{"formula": "chalcopyrite copper gallium sulfide", "sg": "I-42d, #122", "xc": "PBEsol", "median energy of optical transitions [eV]": 4.811}
{"formula": "Cd1 Se1 Sn1 Te1", "sg": "R3m, #160", "case": "freestanding sheet, 2 layers thick", "xc": "rev-vdW-DF2", "theoretical bandgap [eV]": 0.0}
{"formula": "magnesium mercury sulfide (MgHgS2)", "sg": "Pmc21, #26", "case": "(010) surface plane, t_film = 7.0 Å", "xc": "HSEsol", "ionization potential [eV]": 6.9}
{"formula": "nickel metasilicate", "sg": "C2/c, #15", "case": "(001) surface plane, t_film = 7.3 Å", "xc": "optB88-vdW", "magnetic moment per atom [μB per atom]": 0.4}
{"formula": "AgInSe2", "sg": "R-3m", "case": "(11-20) surface, 5.9 Å film", "xc": "HSE06", "theoretical bandgap [eV]": 0.0, "measured": "bulk AgInSe2 (I-42d): band gap 1.2 eV (polycrystal, 295 K, optical transmittance)"}
{"formula": "Cr-Pd-Au compound CrPd3Au", "sg": "C2/c, #15", "case": "(001) surface plane, t_film = 6.8 Å", "xc": "HSE06", "remark": "not the ground state", "density of states N(E) averaged over approximately EF ± 0.2 eV [states/eV per atom]": 0.293, "near-EF spin polarization [%]": 9.20, "largest single-site spin moment (m_max) [Bohr magnetons]": 3.743}
{"formula": "Ti-V-Al compound TiVAl2", "sg": "I4/mmm, #139", "case": "neutral point defect Ti_V, relative to the pure elements, supercell of 36 atoms", "xc": "r2SCAN", "ΔEf [eV]": -0.2}
{"formula": "silver gold selenide (Ag3AuSe2)", "sg": "I4132, #214", "xc": "HSE06", "remark": "doubtful: it includes the strain energy of another functional's geometry", "ΔHf [eV/atom]": -0.2, "measured": "formation enthalpy -77 kJ/mol (at 298 K, by galvanic cell measurements)"}
{"formula": "F2 O1 Pt1", "sg": "Pca21, #29", "case": "freestanding sheet, 2 layers thick", "xc": "r2SCAN", "electron affinity [eV]": 8.2}
{"formula": "titanium rhodium silicide (Ti2RhSi2)", "sg": "C2/m, #12", "case": "(100) surface plane, t_film = 8.6 Å", "xc": "HSE06", "remark": "doubtful: it includes the strain energy of another functional's geometry", "specific surface energy [J/m2]": 2.3}
{"formula": "F5 Ge1 Sb1", "sg": "P1, #1", "case": "point defect As_Sb (site 2 of 2), site fraction 1/4", "xc": "RS-DDH", "theoretical largest energy gap near the Fermi level [eV]": 6.933, "theoretical HOMO-LUMO gap [eV]": 6.933}
{"formula": "hafnium silver germanide (HfAgGe2)", "sg": "P4/nmm, #129", "xc": "rMGGAC", "density of states N(E) averaged over approximately EF ± 0.2 eV [states/eV per atom]": 0.375}
{"formula": "Rb2AuBi", "sg": "Cmcm", "case": "Pt substituting for Au, 1 in 8", "xc": "PBEsol", "remark": "doubtful: the moment doesn't fit the electron count, so bands are partly filled on this k-mesh", "cell spin magnetic moment [Bohr magnetons]": 0.759, "largest single-site spin moment (m_max) [Bohr magnetons]": 0.178}
{"formula": "Ba3Pd7In2", "sg": "C2/m", "xc": "PET-MAD-S 1.6 (machine-learned potential)", "compression modulus [GPa]": 75}
{"formula": "yttrium chromium oxide (YCr2O6)", "sg": "P-31m, #162", "case": "point defect Mn_Cr, site fraction 1/6", "xc": "r2SCAN", "remark": "doubtful", "substitutional energy [eV]": 0.3}
{"formula": "potassium copper telluride (KCuTe)", "case": "(11-20)-oriented film, about 11 Å thick, orientation given in the ordered crystal's axes, with cesium in place of the outermost potassium", "xc": "HISS", "ionization potential [eV]": 4.1}
{"formula": "Au-Ag-Cu compound Au5Ag6Cu", "sg": "Immm, #71", "xc": "HSE06", "density of states N(E) averaged over approximately EF ± 0.4 eV [states/eV per atom]": 0.231}
{"formula": "I2 Mg2 Se1", "sg": "P-3m1, #164", "case": "freestanding sheet, number of layers: 1", "xc": "HSE06+D3", "electron affinity [eV]": 3.2}
{"formula": "As3 Ge1 Ir4 La2", "sg": "P-4m2, #115", "case": "point defect Sn_Ge, site fraction 1/4", "xc": "r2SCAN", "density of states N(E) averaged over approximately EF ± 0.4 eV [states/eV per atom]": 0.513}
{"formula": "Ca3 S1 Te2", "sg": "P-3m1, #164", "case": "(11-20) surface plane, t_film = 4.3 Å", "xc": "PBEsol", "ionization potential [eV]": 4.8}
{"formula": "La-Au-Zn compound LaAu2Zn2", "sg": "I4/mmm, #139", "case": "(100) surface plane, t_film = 4.1 Å", "xc": "HSE06", "E_vac − EF [eV]": 3.8}
{"formula": "VCr8", "sg": "I4/mmm", "case": "(100) surface, 8.5 Å film", "xc": "HSE12s", "theoretical bandgap [eV]": 0.0}
{"formula": "indium nitride", "case": "point defect F_N, site fraction 1/18", "xc": "HSE06", "remark": "doubtful: it includes the strain energy of another functional's geometry", "substitutional energy [eV]": -1.5}
{"formula": "Mn5Co6Ge", "sg": "Immm", "xc": "r2SCAN", "theoretical bandgap [eV]": 0.0}